Calculated properties

PBE run on GaAlN2 in P3m1, +1.5% biaxial strain in the (0001) plane finished: calculated band-gap energy = 2.55 eV
PBE+D3(BJ) run on aluminum tantalate in P-6m2, hexagonal (remark: doubtful) finished: density of states N(E) averaged over approximately E_F ± 0.4 eV = 0.681 states/eV per atom
PBE run on Cu₄Au₅Co in Imma, orthorhombic finished: magnetic moment per atom = 0.18 μB/atom
PET-OMAD-S (machine-learned potential) run on PtZnAl2 in P-3m1 finished: lowest optical-branch frequency at the BZ center (negative for an imaginary mode) = 97.51 cm⁻¹
PBE run on shcherbinaite (vanadium pentoxide) finished: electron effective mass m* = 3.07 m0
PBEsol run on PdPb2 in I4/mcm, at 1 GPa finished: a-axis length = 6.850 angstrom, cell length c = 5.792 angstrom, ρ = 12.73 g/cm^3, mean nearest-neighbour distance = 2.930 angstrom, shortest Pd–X distance (X in the first shell) = 2.896 angstrom, d_max from Pd to its first coordination shell = 2.947 angstrom [measured: PdPb2 (CuAl2 type (C16), I4/mcm) at ambient pressure: a = 6.84, c = 5.82 Å]
PBE run on rutile MgF2 in P42/mnm finished: atomic volume = 11.4 Å^3/atom [measured: volume 10.88 Å³/atom (diffraction)]
PET-OMAD-S (machine-learned potential) run on Sr₂Cs₂Cl₃I₃ in P-4m2, tetragonal finished: atomic volume = 43.2 Å^3/atom
r2SCAN+rVV10 run on NbWMo2Se8 in P-6m2, +0.75% uniaxial strain along [1-100] finished: a-axis length = 3.365 angstrom, cell length c = 26.05 angstrom, ρ = 7.189 g/cm^3, mean nearest-neighbour distance = 2.549 angstrom, shortest Mo–X distance (X in the first shell) = 2.538 angstrom, d_max from Mo to its first coordination shell = 2.546 angstrom
PBE run on NiPtGeSi in Pm, monoclinic, (010) in-plane biaxial strain of +2% finished: d_max from Ni to its first coordination shell = 2.923 angstrom, strain along the (010) plane normal = -2.349 %
PBE run on B₂NSb in P3m1, trigonal, (0001) in-plane biaxial strain of +2% finished: atomic volume = 12.6 Å^3/atom
PET-MAD-S 1.6 (machine-learned potential) run on α-gallium nitride, (11-20) in-plane biaxial strain of +3% finished: lowest optical-branch frequency at the BZ center (negative for an imaginary mode) = 139.5 cm⁻¹
PBE+D3 run on Mg5SeTe4 in R3m finished: atomic volume = 32.2 Å^3/atom
PBE run on HgZnSeTe in R3m, +2% uniaxial strain along [11-20] finished: atomic volume = 30.2 Å^3/atom
MS2 run on ordered Sn₀.₅Si₀.₅O₂ in I-4, tetragonal, keeping the GeSiO₄ lattice (remark: doubtful) finished: harmonic average of the effective mass of holes over crystal directions = 3.159 m0
PBEsol run on Mg2SSe in P-4m2, +0.5% uniaxial strain along [110] finished: mean transverse strain ε_trans = -0.210 %